DFT results

With DFT (PBE), we obtain for Al<sub>5</sub>GaAs<sub>4</sub>Sb<sub>2</sub> (space group P1) ((100)-plane biaxial strain: -2%) a cell volume per atom of 24.9 Å³/atom.
Calculations on SnSi<sub>5</sub>C<sub>6</sub> (space group Cm) ((001)-plane biaxial strain: -3.6%) with LAK yield a calculated band gap of 2.53 eV.
With HSE06 hybrid DFT, we obtain for GaAlPSb (space group R3m) a calculated minimum direct energy gap of 1.093 eV.
Calculations on MoNi3 (space group Pmmn) (on the lattice of NbNi3) with DFT-LDA yield an average DOS within approximately ±0.2 eV of the Fermi level of 0.852 states/eV per atom.
Calculations on Zn2SSe (space group P3m1) (-3% biaxial strain in the (0001) plane) with Stillinger-Weber (force field) yield a cell volume per atom of 20.7 Å³/atom.
Calculations on WTiSi2 (space group Pmc21) with DFT-LDA yield an average DOS within approximately ±0.2 eV of the Fermi level of 0.714 states/eV per atom.
With optB88-vdW, we obtain for CuS (space group P4<sub>2</sub>/mmc) a cell volume per atom of 18.6 Å³/atom. When CuS (P63/mmc) is measured, the volume is 16.82 Å³/atom (55 K, diffraction).
With DFT (PBE), we obtain for o-HfO<sub>2</sub> (space group Pca2<sub>1</sub>) a calculated band gap of 4.41 eV. Experiment gives HfO2 (phase not stated) a band gap of 5.8 eV.
With AM05, we obtain for AlInN<sub>2</sub> (space group P4/nmm) (remark: doubtful: it includes the strain energy of another functional's geometry) an enthalpy of formation of -0.47 eV atom⁻¹.
With EAM (force field), we obtain for NiAl7 (space group Cmmm) a lowest optical-branch frequency at the BZ center (negative for an imaginary mode) of 78.33 1/cm.
With SevenNet-l3i5+D3(BJ) (machine-learned potential), we obtain for ZrSiO<sub>4</sub> (space group Cmmm) an enthalpy of formation of -2.86 eV atom⁻¹. Experiment gives ZrSiO4 (zircon, I41/amd) a formation enthalpy of -2034.2 kJ/mol (298 K).
With r2SCAN meta-GGA, we obtain for Mo<sub>6</sub>TlTe<sub>8</sub> (space group R-3) an enthalpy of formation of -0.30 eV atom⁻¹.
With r2SCAN+rVV10, we obtain for Ba<sub>2</sub>ZrTiO<sub>6</sub> (space group P4/mmm) a cell volume per atom of 13.7 Å³/atom.
Calculations on a 2D slab of Hf<sub>4</sub>ZrS<sub>10</sub> (in-plane uniaxial ε = +3%, ⊥ shortest lattice translation) with DFT-LDA yield an ionization potential of 6.42 eV.
Calculations on Zn4TeSe3 (space group P-43m) with DFT (PBE) (remark: doubtful) yield a static dielectric constant of 11.5.
With HSE06@PBE, we obtain for a 2D slab of WMoO<sub>6</sub> (uniaxial strain of -2.4% parallel to the shortest primitive vector) (remark: doubtful) an ionization potential of 9.38 eV.
With DFT (PBEsol), we obtain for a 2D slab of Hf<sub>2</sub>S<sub>3</sub>Se a m<sub>h</sub>* (harmonic average over directions) of 0.205 mₑ.
With r2SCAN meta-GGA, we obtain for Hf<sub>2</sub>CSi (space group Pmmn) (at a pressure of 6 GPa) a lattice constant a of 3.231 Å, a unit-cell edge length b of 5.039 Å, a length of lattice vector c of 7.427 Å, a density ρ of 10.91 g/cm3, an average nearest-neighbour interatomic distance of 2.324 Å and a d<sub>min</sub>(Hf–first shell) of 2.244 Å.
With optB88-vdW, we obtain for Cd<sub>2</sub>SSe (space group P4/mmm) an average DOS within approximately ±0.2 eV of the Fermi level of 0.109 states/eV per atom.
Calculations on Ti<sub>3</sub>Nb<sub>2</sub>N<sub>5</sub> (space group R-3m) (+3.6% [11-20]/[0001] shear strain) with DFT-LDA yield an average DOS within approximately ±0.2 eV of the Fermi level of 0.415 states/eV per atom, a strain energy per atom of 9.466 meV atom⁻¹ and a σ<sub>shear</sub> of 8.738 GPa.
Calculations on Ga<sub>2</sub>Al<sub>4</sub>N<sub>3</sub>Sb<sub>3</sub> (space group P3m1) (at a pressure of 1.5 GPa) with r2SCAN+rVV10 yield an average DOS within approximately ±0.4 eV of the Fermi level of 0.262 states/eV per atom.
With DFT (PBEsol), we obtain for Li4Fe4As3Bi (space group P4mm) an average DOS within approximately ±0.4 eV of the Fermi level of 0.671 states/eV per atom, a spin polarization near the Fermi level of -28.32 % and a maximum local spin moment of 0.396 μB.
With HSE06@PBE, we obtain for beta-NaFeO2-type ZnGeN<sub>2</sub> ((001)-plane biaxial strain: -1%) a calculated minimum direct energy gap of 3.053 eV. Measurements on unstrained ZnGeN2 (Pna21) find a band gap of 3.42 eV (powder).
Calculations on zinc-blende GaAs (space group F-43m) with RPBE yield a G<sub>Hill</sub> of 40.49 GPa, a Young's modulus (Voigt–Reuss–Hill average) of 99.31 GPa, a second-order elastic constant C<sub>44</sub> of 50.99 GPa, a transverse elastic wave velocity in the polycrystal of 2.906 km s⁻¹ and a Debye temperature from elastic wave velocities of 327.4 K. Measurements on GaAs (F-43m) find a shear modulus of 46.6 GPa, a Young's modulus of 119 GPa (single crystal), a C44 of 59.5 GPa (cubic), a transverse speed of sound of 3.35 km/s (300 K) and a Debye temperature of 356 K (210 K, calorimetric).